Formula	Space group	System	Functional	Remark	Result	experiment
ScCu3	I4/mmm	(100) surface, 3.9 Å film	DFT (PBE)	-	surface formation energy 1.29 J/m^2	-
CaMg$_2$Sb$_2$	P$\bar{3}$m1	(0001) surface, 22.4-Å-thick slab	HSE06@PBE	-	ionisation energy 4.17 eV	-
SbScSeTe$_2$	Cm	-	PBE+D3(BJ)	-	theoretical electronic gap between occupied and empty levels 0.174 eV	-
AlGaN$_2$	P3m1	point defect Ti$_\text{Al}$ (site 3 of 3), 16.7% Ti-doped	DFT (PBEsol)	-	length of lattice vector a 3.154 Å; c 15.40 Å; mean dopant-site bond length (CN = 4) 1.979 Å; relative variation of the volume per atom 1.258 %	-
MoSSe$_3$Te$_2$W$_2$	-	sheet	DFT (PBE)	doubtful	ionisation energy 4.95 eV	-
BiS$_4$SbSn	R3m	sheet, 2L	rVV10	-	nearest-neighbor distance averaged over all atoms 2.816 Å; separation of the outermost nuclei along the surface normal 22.77 Å; avg. interlayer spacing 12.69 Å	-
SSeW	P$\bar{3}$m1	sheet, 2L	HSE06@PBE	-	E$_{vac}$ − E$_{CBM}$ 3.11 eV	-
hexagonal lithium peroxide	P6$_3$/mmc	(11$\bar{2}$0) surface, 7.9-Å-thick slab	DFT (PBE)	-	theoretical energy band gap 1.87 eV	bulk LiO (P63/mmc): optical gap = 3.0 eV (powder, 295 K, UV/Vis diffuse reflectance)
4H-Ge	P63/mmc	(0001) surface, 19.7 Å film, hydrogen-capped	DFT (PBE)	-	E$_{vac}$ − E$_{CBM}$ 4.16 eV	-
Sr2TiSnO6	P4/mmm	-	r2SCAN meta-GGA	doubtful: it includes the strain energy of another functional's geometry	heat of formation -2.99 eV per atom	-
Ni$_3$S$_4$ (trinickel tetrasulfide)	I4$_1$/amd	point defect V$_\text{Ni}$[0] (4-fold site), 28-atom supercell	r2SCAN meta-GGA	-	density of states N(E) averaged over approximately E$_F$ ± 0.4 eV 0.529 states/eV per atom	-
In$_2$SeTe	Cm	sheet, thickness 1 layer	HSE06@PBE	-	theoretical lowest direct band-gap energy E$_{dir}$ 2.157 eV	-
AsBaLi$_2$MgO$_8$P	P3	-	DFT (PBEsol)	-	energy of mixing ΔE$_{mix}$ (reference states: Li$_2$BaMgP$_2$O$_8$ and Li$_2$BaMgAs$_2$O$_8$, both in space group P$\bar{3}$) 5.500 meV/atom	-
Zr2InC MAX phase	P63/mmc	neutral Zr interstitial, 32-atom cell	DFT (PBEsol)	-	density of states N(E) averaged over approximately E$_F$ ± 0.4 eV 0.432 states/eV per atom	-
CSi$_7$	P$\bar{4}$3m	point defect B$_\text{C}$, site fraction 1/4	DFT (PBE)	-	length of lattice vector a 5.211 Å; mean dopant-site bond length (CN = 4) 2.099 Å; relative variation of the volume per atom 0.973 %	-
BC$_5$Li	-	(010) film, t$_{film}$ ≈ 12 Å, surface ∥ parent {10-10}_hex, Si replacing the outermost C	DFT-LDA	-	density of states N(E) averaged over approximately E$_F$ ± 0.2 eV 0.047 states/eV per atom	-